Simulation summary

When LaSc2S4Br (P4/mmm) (+3% shear strain between [001] and [100]) is calculated with PBEsol (remark: without LO-TO splitting), the top zone-centre optical mode is 314 cm-1.

When Al2NP (P3m1) is calculated with PBE, the volume is 15.2 Å³ per atom.

We ran PBE+D3(BJ) on Cd2PCl (R3m) and found that its G_H is 7.69 GPa, its polycrystalline Young's modulus (Hill) is 21.43 GPa, its elastic tensor component C11 is 64.86 GPa, its elastic tensor component C12 is 47.50 GPa, its elastic tensor component C13 is 16.59 GPa and its elastic tensor component C33 is 38.30 GPa.

We ran PBE+D3(BJ) on demicheleite-(Cl) (BiSCl) ((001) biaxial strain, ε = +1.5%) and found that its distance from S to its farthest first-shell neighbor is 2.729 Å and its lattice strain Δd/d_0 of the (001) planes is -2.159 %.

We ran PBEsol on HfZrS4 (Pmmn) and found that its volume is 19.8 Å³ per atom.

We ran r2SCAN on Cd2SSe (P3m1) (remark: doubtful: it includes the strain energy of another functional's geometry) and found that its energy difference ΔE with respect to the Pmc21 ordered configuration is 4.070 meV/atom.

We ran PBEsol on a freestanding sheet of ZrPb3S8 (in the unit cell of ZrSn3S8) and found that its workfunction is 6.46 eV.

Experimentally, unstrained TiSi2 (Fddd) has a band gap of 0 eV (a metal, no gap). We ran PBE on C54 TiSi2 (Fddd) (-3% uniaxial strain along [001]) and found that its calculated band gap E_g is 0.00 eV.

We ran WC on perovskite CsCdF3 and found that its electron effective mass m* is 0.39 m_0.

When LiCd7 (P-6m2) is calculated with PBEsol, the density of states within about 0.2 eV of the Fermi energy is 0.284 states/eV per atom.

When HfGeSi2O8 (C2) is calculated with LDA (remark: doubtful: it includes the strain energy of another functional's geometry), the enthalpy of formation is -2.80 eV per atom.

Experiment gives unstrained Fe0.333Co0.333Ni0.333 (alloy, Fm-3m) a saturation moment per atom of 1.702 μB (5 K, SQUID magnetometry). When FeCoNi (Imm2) ((001) biaxial strain, ε = +3%) is calculated with r2SCAN+rVV10, the net spin moment is 1.80 μB/atom.

We ran PBEsol on La2ScAlO6 (R-3) ((0001) biaxial strain, ε = +0.8%) and found that its unit-cell parameter a is 5.601 Å, its length of lattice vector c is 13.29 Å, its density is 6.152 g/cm3, its mean nearest-neighbour distance is 2.033 Å, its smallest first-neighbour distance of oxygen is 1.920 Å and its distance from O to its farthest first-shell neighbor is 2.078 Å.

When In3GaSe4 (P3m1) is calculated with PBE+D3(BJ), the calculated E_g (direct) is 0.362 eV.

We ran HSE06 on K2RbBiCl6 (Fm-3m) and found that its calculated E_g (direct) is 4.937 eV.

We ran PBE on La2FeScO6 (R-3) (uniaxial [0001] strain of -1.5%) (remark: doubtful: the run may have ended in a false, metastable or unconverged electronic or spin state) and found that its volume is 12.2 Å³ per atom.